* LuSbO4 [P2/c], same cell size and shape as LuBiO4: AM05 (remark: doubtful: this method may have relaxed the cell to another structure than the given one) calculated band gap 2.09 eV
* MgAs2O6 [P-31m], -0.8% uniaxial deformation along [11-20]: HSE06 calculated band gap 5.54 eV
* WVN [P3m1]: r2SCAN calculated band gap 0.00 eV
* PdP2O6 [Pmna]: HSE06 calculated band gap 4.03 eV
* NbNiCo4 [F-43m], same cell size and shape as NbIrCo4: HSE06 calculated band gap 0.00 eV
* beta-tellurium(VI) oxide, +1.5% uniaxial deformation along [0001]: PBEsol calculated band gap 1.22 eV [observed: unstrained TeO3 (VF3-type rhombohedral (phase I, beta-TeO3), R-3c): band gap = 3.25 eV (powder)]
* Pb2SeTe [P3m1], at 0.5 GPa: HSE06 calculated band gap 1.26 eV [observed: PbSe0.5Te0.5 (alloy, Fm-3m) at ambient pressure: band gap = 0.3 eV (300 K, optical gap)]
* wurtzite ZnTe [P63mc], +3.38% shear strain between [0001] and [1-100]: HSE06 calculated band gap 2.22 eV [observed: ZnTe (P63mc): band gap = 2.3 eV (nanostructure, micro-photoluminescence of single nanowires at room temperature)]